Formula; Symmetry; Case; Method; Ionization energy [eV]; measured
(10-10) GaN surface; -; 13.8 Å thick layer; PBE; 5.7; "GaN (P63mc): ionisation energy 7.5 eV (p-type; sum of electron affinity and band gap)"
AlOCl; Pmmn; sheet, 3 layers; r²SCAN; 8.2; -
alpha-GeSe; Pnma; sheet, 2 layers; LDA; 4.8; GeSe (orthorhombic (GeS-type, Pnma)): ionisation energy 5.47 eV (photoemission)
(110) cristobalite-like GeSe₂ surface; I-42d; 8.1 Å thick layer; PBEsol; 6.0; -
(0001) Y₂O₃ surface; R-3c; 7.6 Å thick layer; HSE06@PBE; 5.2; -
(001) beta-CsCl surface; -; 3.4 Å thick layer; PBEsol+D3(BJ); 5.7; CsCl (Pm-3m): ionisation energy 7.71 eV (photoelectric threshold)
3R-WS2; R3m; sheet, 1 layer; LDA; 6.0; WS2 (R3m): ionisation energy 5.74 eV (film, 1 layer)
(010) ordered Ge₀.₅Si₀.₅O₂ surface; Cmmm; 15.3 Å thick layer; PBE; 7.9; -